First-principles data

Ba3ZnSb2O9 in P63/mmc by HSE06, corrected for spin-orbit coupling -> theoretical Eg^dir 4.22 eV
Pb7Bi4Se13 in C2/m, #12 by MS2 -> theoretical Eg^dir 0.65 eV [experiment: band gap 0.29 eV (monoclinic)]
chalcopyrite CuGaSe2 in I-42d by DFT-HSE06 -> theoretical Eg^dir 1.36 eV [experiment: band gap 1.7 eV (chalcopyrite, direct)]
Pb2NbO2(SeO3)2Cl in P21, #4 by MS2 -> theoretical Eg^dir 2.74 eV
langasite-type Sr3Ga3TaSi2O14 by HSEsol -> theoretical Eg^dir 5.95 eV
mixed-valence perovskite CsAuI3, geometry: r2SCAN-rVV10 by r2SCAN0 -> theoretical Eg^dir 1.38 eV [experiment: band gap 1.31 eV (mixed-valence double perovskite, direct)]
cerussite (PbCO3) by MS2 -> theoretical Eg^dir 3.64 eV [experiment: band gap 4.4 eV]
RbPSe6 in Pca21, #29 by optB86b-vdW -> theoretical Eg^dir 1.67 eV
Ba2GaSe4 in P21/c, #14 by optB86b-vdW -> theoretical Eg^dir 0.95 eV [experiment: band gap 1.63 eV (UV/vis/NIR diffuse reflectance)]
BaV2O5(SeO3) in Pnma by PBE0 -> theoretical Eg^dir 4.12 eV [experiment: band gap 2.13 eV (powder, UV-vis diffuse reflectance)]
BaMn2Sb2 in I4/mmm, #139 by r2SCANh -> theoretical Eg^dir 1.29 eV [experiment: band gap 0.41 eV (tetragonal ThCr2Si2-type, four-probe electrical resistivity)]
zircon-type YAsO4 in I41/amd, on the r2SCAN structure by G0W0@PBE -> theoretical Eg^dir 6.81 eV
CuCrO2 in R-3m, #166 by PBE0 -> theoretical Eg^dir 4.28 eV [experiment: smallest direct gap 3.24 eV (powder, 295 K, diffuse reflectance)]
Ag2GeS3 in Cmc21, #36, with r2SCAN cell and atomic positions by r2SCANh -> theoretical Eg^dir 1.74 eV [experiment: smallest direct gap 2.13 eV (powder, UV-vis diffuse reflectance)]
Li2SO4·H2O in P21, on the r2SCAN structure by PBE0 -> theoretical Eg^dir 8.47 eV
Na6Si3OS8 in P21/c, #14, with r2SCAN cell and atomic positions by TASK -> theoretical Eg^dir 5.09 eV